| Formula | Symmetry | Case | Theory | Remark | Result | experiment |
|---|---|---|---|---|---|---|
| CuNi2In | I-4m2 | on the lattice of PtNi2In | GGA-PBEsol | - | D(E) averaged from about 0.2 eV below to about 0.2 eV above E_F 0.635 states/eV per atom; ⟨v_F⟩ 4.590 10⁵ m/s; maximum atom-resolved spin moment 0.000 Bohr magnetons | - |
| Pb2Ag2LaCa | #164 | - | LDA | - | D(E) averaged from about 0.2 eV below to about 0.2 eV above E_F 0.370 states/eV per atom | - |
| Co3Pt2Si4 | #156 | - | HISS | - | D(E) averaged from about 0.2 eV below to about 0.2 eV above E_F 0.360 states/eV per atom | - |
| Cd3Ag2Au4 | #12 | - | r²SCAN | - | D(E) averaged from about 0.2 eV below to about 0.2 eV above E_F 0.300 states/eV per atom | - |
| Pd2LaBaP2 | #164 | biaxial ε_∥ = -3.6%, (0001) plane | GGA-PBEsol | - | D(E) averaged from about 0.2 eV below to about 0.2 eV above E_F 0.306 states/eV per atom; E(ε) − E(0) 42.00 meV/atom; mean in-plane normal stress in the tension-positive convention -8.679 GPa | - |
| Ga3Ag4InSr2 | #115 | - | LDA | - | D(E) averaged from about 0.2 eV below to about 0.2 eV above E_F 0.483 states/eV per atom | - |
| GaFeSm | #129 | using the SmFeSi cell parameters | GGA-PBEsol | - | D(E) averaged from about 0.2 eV below to about 0.2 eV above E_F 4.089 states/eV per atom; spin polarization near the Fermi level 52.06 %; maximum atom-resolved spin moment 5.592 Bohr magnetons | - |
| FeHf2Si | #119 | - | r²SCAN | - | D(E) averaged from about 0.2 eV below to about 0.2 eV above E_F 0.733 states/eV per atom | - |
| Ni4Fe3W | #139 | at a pressure of 8 GPa | MS-PBEl | - | D(E) averaged from about 0.2 eV below to about 0.2 eV above E_F 0.530 states/eV per atom; spin polarization near the Fermi level 14.87 %; maximum atom-resolved spin moment 2.734 Bohr magnetons | - |
| ZnSr3 | #123 | - | SCAN | - | D(E) averaged from about 0.2 eV below to about 0.2 eV above E_F 0.938 states/eV per atom; ⟨v_F⟩ 3.520 10⁵ m/s | - |
| Sn2Cu3Ni3 | #47 | - | HSE | - | D(E) averaged from about 0.2 eV below to about 0.2 eV above E_F 0.373 states/eV per atom | - |
| SbGa3N2P2 | P3m1 | - | r²SCAN+D4 | - | D(E) averaged from about 0.2 eV below to about 0.2 eV above E_F 0.198 states/eV per atom | - |
| Ni2GeSi | #11 | biaxial ε_∥ = +1%, (001) plane | GGA-PBEsol | - | D(E) averaged from about 0.2 eV below to about 0.2 eV above E_F 0.261 states/eV per atom; E(ε) − E(0) 2.120 meV/atom; mean in-plane normal stress in the tension-positive convention 2.732 GPa | - |
| WZrGe | #129 | - | PBEsol+SOC | - | D(E) averaged from about 0.2 eV below to about 0.2 eV above E_F 0.612 states/eV per atom | - |
| Ga6Mg2N | #225 | - | r²SCAN | doubtful | D(E) averaged from about 0.2 eV below to about 0.2 eV above E_F 0.315 states/eV per atom | - |
| NbSn2S3Se3 | R3 | at 2 GPa | rev-vdW-DF2 | doubtful: the average over energy may be far from the value at the Fermi level itself, and can even change the other way | D(E) averaged from about 0.2 eV below to about 0.2 eV above E_F 0.247 states/eV per atom | - |
| FeB | #63 | - | GGA-PBEsol | - | D(E) averaged from about 0.2 eV below to about 0.2 eV above E_F 0.816 states/eV per atom; ⟨v_F⟩ 2.460 10⁵ m/s; spin polarization near the Fermi level -55.79 %; maximum atom-resolved spin moment 1.177 Bohr magnetons; magnetocrystalline anisotropy energy E_MCA (positive favors an easy axis) 0.029 meV/atom; MAE density (easy axis if positive) 0.601 MJ/m³ | FeB (Pnma): ordered moment 1.1 μB (for Fe, 4 K, magnetisation), magnetic anisotropy constant 0.4 MJ/m³ (an effective constant for the orthorhombic crystal, at room temperature) |
| TaPtS4 | P2/m | at 1 GPa | rVV10 | - | D(E) averaged from about 0.2 eV below to about 0.2 eV above E_F 0.577 states/eV per atom | - |
| TaZrSc2N4 | #10 | +2.25% strain along [001], no Poisson relaxation | LDA | - | D(E) averaged from about 0.2 eV below to about 0.2 eV above E_F 0.283 states/eV per atom | - |
| NiRu2Mo | #123 | using the NbRu2Ni cell parameters | r²SCAN | - | D(E) averaged from about 0.2 eV below to about 0.2 eV above E_F 0.661 states/eV per atom; ⟨v_F⟩ 4.571 10⁵ m/s; maximum atom-resolved spin moment 0.000 Bohr magnetons | - |
| Pt2CoFe | #47 | - | WC | - | D(E) averaged from about 0.2 eV below to about 0.2 eV above E_F 1.015 states/eV per atom; ⟨v_F⟩ 3.082 10⁵ m/s; spin polarization near the Fermi level -59.54 %; maximum atom-resolved spin moment 2.871 Bohr magnetons | - |
| rock-salt NbC | Fm-3m | - | HISS | - | D(E) averaged from about 0.2 eV below to about 0.2 eV above E_F 0.267 states/eV per atom; ⟨v_F⟩ 11.12 10⁵ m/s | - |
| MoNb7 | #123 | biaxial ε_∥ = +1.5%, (110) plane | optB86b-vdW | - | D(E) averaged from about 0.2 eV below to about 0.2 eV above E_F 1.318 states/eV per atom | - |
| V4N | #221 | biaxial ε_∥ = -1%, (110) plane | LDA | - | D(E) averaged from about 0.2 eV below to about 0.2 eV above E_F 1.175 states/eV per atom; E(ε) − E(0) 0.302 meV/atom; mean in-plane normal stress in the tension-positive convention -0.792 GPa | - |